First-principles data

cubic Mo2RuCu intermetallic (Fm-3m, #225) | PET-OMat-S (machine-learned potential) (remark: without LO-TO splitting) | highest zone-center phonon frequency 174 cm-1
rhombohedral BIn4P2Sb3 (R3m, #160) | DFT-PBEsol (remark: without LO-TO splitting) | highest zone-center phonon frequency 655 cm-1
tetragonal CuO (copper oxide) (P4_2/mmc, #131) | CHGNet 0.3.0 (machine-learned potential) (remark: without LO-TO splitting) | highest zone-center phonon frequency 409 cm-1; vs measured: CuO (monoclinic tenorite, C2/c): highest zone-centre phonon = 633.5 cm⁻¹ (powder, in situ Raman)
tetragonal Zr2Pt2GaSb (zirconium platinum gallium antimonide) (I-42d, #122), at p = 2 GPa | DFT-r2SCAN (remark: without LO-TO splitting) | highest zone-center phonon frequency 241 cm-1
hexagonal CuScSn intermetallic (P6_3mc, #186), in the CuTiSn lattice | DFT-HSE06 (remark: without LO-TO splitting) | highest zone-center phonon frequency 343 cm-1
tetragonal Sr2ZrTiN4 (strontium zirconium titanium nitride) (P4mm, #99) | DFT-r2SCAN (remark: without LO-TO splitting) | highest zone-center phonon frequency 808 cm-1
orthorhombic Al2NP (Pmc2_1, #26), -1% (010) biaxial strain | DFT-r2SCAN (remark: without LO-TO splitting) | highest zone-center phonon frequency 686 cm-1
tetragonal TiAl intermetallic (P4/mmm, #123), in the MnAl lattice | DFT (LDA) (remark: without LO-TO splitting) | highest zone-center phonon frequency 460 cm-1
orthorhombic Ca2Rh2Zn intermetallic (Immm, #71) | DFT-HSE06 (remark: without LO-TO splitting) | highest zone-center phonon frequency 230 cm-1
Au2HgCl3I (P1) | DFT-PBEsol (remark: doubtful: it relaxed to a cell whose proportions differ from the given one's by over 8%; without LO-TO splitting) | highest zone-center phonon frequency 325 cm-1
tetragonal TaRh2Zn intermetallic (I4/mmm, #139) | DFT-PBEsol (remark: without LO-TO splitting) | highest zone-center phonon frequency 218 cm-1
monoclinic GeMo2Si3 (C2, #5) | MACE-MPA-0 (machine-learned potential) (remark: without LO-TO splitting) | highest zone-center phonon frequency 357 cm-1
cubic NbPtCu4 intermetallic (F-43m, #216) | DFT-HSE06 (remark: without LO-TO splitting) | highest zone-center phonon frequency 372 cm-1
orthorhombic Ti3CoIr2Al6 intermetallic (Cmmm, #65), at p = 10 GPa | PET-OMAD-S (machine-learned potential) (remark: without LO-TO splitting) | highest zone-center phonon frequency 386 cm-1
tetragonal Ca3MgCu2 intermetallic (P4/mmm, #123), -0.5% (100) biaxial strain | DFT-PBEsol (remark: without LO-TO splitting) | highest zone-center phonon frequency 212 cm-1
tetragonal CaFLaS2 (P4/nmm, #129) | DFT-r2SCAN (remark: without LO-TO splitting) | highest zone-center phonon frequency 394 cm-1
rhombohedral ScAgSe2 (scandium silver selenide) (R3m, #160) | DFT-PBEsol (remark: without LO-TO splitting) | highest zone-center phonon frequency 278 cm-1
rhombohedral AlB2GaN4 (R3m, #160), at p = 3 GPa | DFT-PBEsol (remark: without LO-TO splitting) | highest zone-center phonon frequency 1158 cm-1
trigonal Br6CsGeSc (P312, #149), at p = 4 GPa | DFT-r2SCAN (remark: without LO-TO splitting) | highest zone-center phonon frequency 274 cm-1
SrCaCu2 (Fm-3m) | DFT (LDA) (remark: without LO-TO splitting) | highest zone-center phonon frequency 179 cm-1
trigonal F6GeKLi (P312, #149) | DFT-r2SCAN (remark: without LO-TO splitting) | highest zone-center phonon frequency 614 cm-1
orthorhombic HfNb2C2 (hafnium niobium carbide) (Immm, #71) | PET-MAD-S 1.6 (machine-learned potential) (remark: without LO-TO splitting) | highest zone-center phonon frequency 634 cm-1
rhombohedral Nb2Ti3Mn intermetallic (R-3m, #166) | DFT-r2SCAN (remark: without LO-TO splitting) | highest zone-center phonon frequency 344 cm-1
trigonal Li2TiF6 (lithium titanium fluoride) (P-31m, #162) | DFT-r2SCAN (remark: without LO-TO splitting) | highest zone-center phonon frequency 605 cm-1